DFT results

Crystal, Space group, Case, Functional, Remark, Result, lab value
O₄Pb₂Ti, "P4₂/mbc, tetragonal", -, hybrid DFT (HSE06), -, calculated least direct gap 2.80 eV, -
TiWCo2Ge2, I-42d, -, RPBE, -, adsorption energy of N by RPBE -1.19 eV, -
NaCa3Mn6O16, Cm, -, DFT (r2SCAN), the magnetic order is undecided, net magnetic moment 0.42 μB per atom, -
Li₃Nb₂O₆V, "Cmcm, orthorhombic", -, HSE06 with spin-orbit coupling, -, calculated band gap 1.89 eV, -
(2 1 1)-oriented Hg₂O₇Ta₂ surface, "Fd-3m, cubic", -, "HSE06, as a correction to r2SCAN+rVV10", a learned potential puts a cut that couldn't be used 0.35 J/m² lower, ionisation energy by HSE06 7.35 eV; electron affinity by HSE06 5.22 eV, -
Ga₁₆Sb₂₄Sn₃Zn₅, "P2, monoclinic", -, DFT (r2SCAN), -, density 5.56 g/cm³; energy above competing phases 9 meV/atom; cohesive energy 2.76 eV/atom; states at Fermi level 0.17 per eV per atom, -
K₂LiSe₄V, "Fddd, orthorhombic", -, r2SCAN+rVV10, -, net magnetic moment 0.00 μB per atom, -
Cu12Hg5InSn5BTe24, P1, -, HSEsol, -, formation energy -0.23 eV per atom, -
(3 1 1)-oriented AlAu₂Ti surface, "Fm-3m, cubic", -, DFT (r2SCAN), -, surface energy 1.36 J/m², -
Ga₇Ge₃K₃, "P4/nmm, tetragonal", -, r2SCAN+rVV10, -, formation energy -0.21 eV per atom, -
Ge₅Si₃, "P-43m, cubic", -, r2SCANh, -, calculated least direct gap 1.14 eV; density 4.31 g/cm³; energy above competing phases 10 meV/atom, -
Ba₂₃O₃₀Sr₆Zn, "P1, triclinic", compare: mixture, RPBE, -, volume in RPBE 21.54 Å³ per atom; formation energy in RPBE -2.343 eV per atom, -
Sc₂Se₃, "Fddd, orthorhombic", -, an optimally tuned hybrid with spin-orbit coupling, -, calculated band gap 1.68 eV, band gap 2.13 eV
AlCo₂Nb₂Sb, "P-4m2, tetragonal", -, DFT (r2SCAN), -, volume 16.5 Å³ per atom, -
Ge₂Os, "C2/m, monoclinic", -, DFT (LDA), -, volume 15.2 Å³ per atom, -
AlKTe₂, "Fdd2, orthorhombic", -, r2SCAN+rVV10, -, net magnetic moment 0.00 μB per atom, -
BaY2F8, C2/m, (001) surface, DFT (r2SCAN), -, surface energy 0.63 J/m², -
CsSc4Se6, P2/m, -, DFT (r2SCAN), -, density 4.22 g/cm³; energy above competing phases 21 meV/atom; cohesive energy 4.82 eV/atom; states at Fermi level 0.31 per eV per atom, -
LuCuSe2, P3m1, -, DFT (r2SCAN), -, net magnetic moment 0.00 μB per atom, -
MgCd2O3, Immm, -, DFT (r2SCAN), -, net magnetic moment 0.00 μB per atom, -
Ba2MgSi2O7, P-421m, -, "HSE06 with spin-orbit coupling where it matters, over all directions", -, mean electron effective mass 0.48 electron masses, -
(2 1 0)-oriented half-Heusler CoNbSb surface, "F-43m, cubic", -, DFT (r2SCAN), -, surface energy 1.34 J/m², -
(1 0 1)-oriented Au₄HfPd₂Zr surface, "P2/c, monoclinic", -, DFT (r2SCAN), -, work function 4.62 eV, -
CSi, "P6₃, hexagonal", -, GW (G0W0 from r2SCAN), -, calculated band gap 3.65 eV, "CSi (4H polytype, P63mc): band gap 3.26 eV"
AuInSc₂, "P4/mmm, tetragonal", -, DFT (r2SCAN), -, density 7.96 g/cm³; energy above competing phases 24 meV/atom; cohesive energy 4.16 eV/atom; states at Fermi level 0.66 per eV per atom, -
C₈Ti₇W, "P6₃/mmc, hexagonal", -, DFT (r2SCAN), -, calculated band gap 0.00 eV, -
As₂Ca₄Se₅Sr₂Zn₂, "R-3m, rhombohedral", -, r2SCAN+rVV10, -, formation energy -1.83 eV per atom, -
CaSb₂Te₄, "R-3m, rhombohedral", "temperature: 300, doping: 20", DFT (r2SCAN), -, complexity factor with 10²⁰ electrons per cm³ at 300 K 0.8; ratio of the best axis's peak power factor with electrons at 300 K to the worst axis's at that doping 9.5; complexity factor with 10²⁰ holes per cm³ at 300 K 1.1; ratio of the best axis's peak power factor with holes at 300 K to the worst axis's at that doping 6.6, -
Cu₃Pb, "P4/nmm, tetragonal", -, DFT (r2SCAN), -, net magnetic moment 0.00 μB per atom, -
half-Heusler TiCoSb, F-43m, -, DFT (r2SCAN), -, shear modulus 85 GPa; Young's modulus 215 GPa, Young's modulus 196 GPa (sound velocities)
(0 0 1)-oriented B₃C₂Li₂N surface, "Cmcm, orthorhombic", -, DFT (r2SCAN), may be polar, surface energy 1.56 J/m², -
rock-salt LaO, "Fm-3m, cubic", -, r2SCAN+rVV10, -, shear modulus 68 GPa; Young's modulus 175 GPa, -